Computed values

* Ge2N2O in Cmc21, +2% uniaxial strain along [010]: revPBE0 calculated smallest valence-to-conduction band gap at the same k-point 5.296 eV
* monoclinic scandium yttrium gallium nitride Sc₂YGaN₄ in C2/m, No. 12: HISS calculated smallest valence-to-conduction band gap at the same k-point 2.728 eV, harmonic mean of the directional hole effective masses 0.488 m₀, polycrystalline shear modulus in the Voigt-Reuss-Hill approximation 125.9 GPa, VRH-averaged elastic modulus E 314.7 GPa, polycrystalline Poisson's ratio ν (Hill average) 0.250, isotropic aggregate V_P 8.328 km/s
* trigonal yttrium scandium aluminum nitride YScAlN₃ in P3m1, No. 156, +2.4% axial strain along [11̄00] at fixed cross-section: LC-ωPBE calculated smallest valence-to-conduction band gap at the same k-point 7.736 eV
* MgSeO4 in Pmn21: GGA-PBEsol calculated smallest valence-to-conduction band gap at the same k-point 3.464 eV
* rhombohedral ordered Mg₀.₂Cd₀.₂Zn₀.₆S in R3m, No. 160, under biaxial strain of +2% in the (0001) plane, other dimensions fixed: Hartree-Fock calculated smallest valence-to-conduction band gap at the same k-point 9.358 eV
* Sr2MgPbTe4 in P2/m: HSE calculated smallest valence-to-conduction band gap at the same k-point 2.596 eV
* trigonal Sr₃OSe₂ in P3̄m1, No. 164, same cell size and shape as Sr₃OS₂: mBEEF calculated smallest valence-to-conduction band gap at the same k-point 3.304 eV
* monoclinic CsHS in P2₁/m, No. 11, same cell size and shape as CsHSe: r²SCAN0 calculated smallest valence-to-conduction band gap at the same k-point 4.983 eV
* rhombohedral CdGaAsS in R3m, No. 160: SOGGA11-X calculated smallest valence-to-conduction band gap at the same k-point 3.068 eV
* orthorhombic ordered Ga₀.₆Al₀.₄P₀.₆Sb₀.₄ in Imm2, No. 44, under biaxial strain of -1% in the (001) plane: r²SCAN calculated smallest valence-to-conduction band gap at the same k-point 0.652 eV
* HfO2 in Pca21: HSEsol calculated smallest valence-to-conduction band gap at the same k-point 6.139 eV; vs expt.: HfO2 (monoclinic, P21/c): smallest direct gap 5.61 eV (powder, 300 K, diffuse reflectance)
* rhombohedral ordered In₀.₂₅Al₀.₇₅As₀.₂₅Sb₀.₇₅ in R3m, No. 160: GW (G0W0 from r²SCAN) calculated smallest valence-to-conduction band gap at the same k-point 0.571 eV
* monoclinic ordered WSe₀.₅STe₀.₅ in Cm, No. 8: HSE calculated smallest valence-to-conduction band gap at the same k-point 1.028 eV
* tetragonal ordered In₀.₂Al₀.₈P₀.₆As₀.₄ in I4̄m2, No. 119: B1WC calculated smallest valence-to-conduction band gap at the same k-point 2.024 eV
* tetragonal CsIn₂ClBr₂ in I4/mmm, No. 139: DD-PBE0 calculated smallest valence-to-conduction band gap at the same k-point 3.430 eV
* rhombohedral ordered Cd₀.₅Hg₀.₂₅Zn₀.₂₅S in R3m, No. 160, +2% [11̄00] uniaxial strain: DSH+SOC calculated smallest valence-to-conduction band gap at the same k-point 1.894 eV
* rhombohedral indium telluride InTe in R3m, No. 160: HSE06+D3(BJ) calculated smallest valence-to-conduction band gap at the same k-point 0.979 eV; vs expt.: InTe (tetragonal TlSe-type, I4/mcm): band gap 0.4 eV (77 K, scanning tunnelling spectroscopy)
* trigonal SnGeSi₄ in P3m1, No. 156: GW (G0W0 from r²SCAN) calculated smallest valence-to-conduction band gap at the same k-point 1.014 eV
* trigonal scandium aluminum nitride Sc₂AlN₃ in P3̄m1, No. 164, under biaxial strain of -1.5% in the (0001) plane, other dimensions fixed: SCAN calculated smallest valence-to-conduction band gap at the same k-point 2.194 eV
* tetragonal K₂SCl₄ in I4/mmm, No. 139: HSE calculated smallest valence-to-conduction band gap at the same k-point 3.655 eV
* trigonal ordered Mg₀.₂₅Hg₀.₇₅S in P3m1, No. 156: HSE calculated smallest valence-to-conduction band gap at the same k-point 0.986 eV
* trigonal LiYSTe in P3m1, No. 156: HSE calculated smallest valence-to-conduction band gap at the same k-point 3.349 eV
* Cu2GaAlSeS3 in P1: HISS calculated smallest valence-to-conduction band gap at the same k-point 3.077 eV, harmonic mean of the directional hole effective masses 0.582 m₀
* orthorhombic SiSSe in Ima2, No. 46, P = 6 GPa: DD-r²SCANH calculated smallest valence-to-conduction band gap at the same k-point 3.728 eV